PBEsol run on Na2TaNbO6 [Fm-3m], at 12 GPa (remark: without LO-TO splitting) finished: top zone-centre optical mode = 1040 1/cm
PBEsol run on CoIrCuAl [I-4m2] finished: magnetic moment per atom = 0.4 Bohr magnetons per atom
r2SCAN+rVV10 run on SnGeCO [P3m1] (remark: doubtful) finished: density of states N(E) averaged over approximately E_F ± 0.2 eV = 0.053 states/eV per atom
r²SCAN run on TiMoCN [P3m1], on the lattice of ZrMoCN finished: density of states N(E) averaged over approximately E_F ± 0.2 eV = 0.542 states/eV per atom, average band velocity magnitude at E_F = 2.739 10⁵ m/s
GFN1-xTB (tight binding) run on Ge3Si [#115] finished: average volume per atom = 24 Å³/atom
HSE06@PBE run on WMo3Te8 [#25], under uniaxial strain of +2% in the [100] direction, other dimensions fixed finished: calculated band-gap energy = 1.1 eV
PBE run on Y3FeAu4Cd [#148] finished: maximum atom-resolved spin moment = 2.960 Bohr magnetons
PBE+D3(BJ) run on kyawthuite (BiSbO4), [010], [001] shear strain component = +3.6% finished: effective mass of electrons = 0.72 m₀
PBE run on TaVTe8 [#89] finished: average volume per atom = 30 Å³/atom
PBEsol run on SnSe, sheet (remark: doubtful) finished: harmonic mean of the directional hole effective masses = 0.078 m₀
LDA run on Mo2Re2SSe7 [P3m1], at 4 GPa finished: calculated band-gap energy = 0.0 eV
LAK run on In3AlP4 [#24] (remark: doubtful: it includes the strain energy of another functional's geometry) finished: configurational energy (P-4m2 ordering taken as zero) = -8.087 meV atom⁻¹
PBEsol run on cubic SrF2 [Fm-3m], +1.6% biaxial strain in the (110) plane finished: average volume per atom = 16 Å³/atom; vs expt.: unstrained SrF2 (Fm-3m): volume = 15.54 Å³/atom (diffraction)
PET-OMAD-S+D3(BJ) (machine-learned potential) run on Ga4TeSe2S [#160], (0001)-plane biaxial strain: +3% finished: average volume per atom = 24 Å³/atom
GW (G₀W₀@PBEsol) run on GaBP2 [#156], (0001) in-plane biaxial strain of +2%, no out-of-plane cell relaxation finished: calculated lowest direct bandgap = 1.549 eV
PBE+D3(BJ) run on BiScSe2Te [#160] finished: average volume per atom = 28 Å³/atom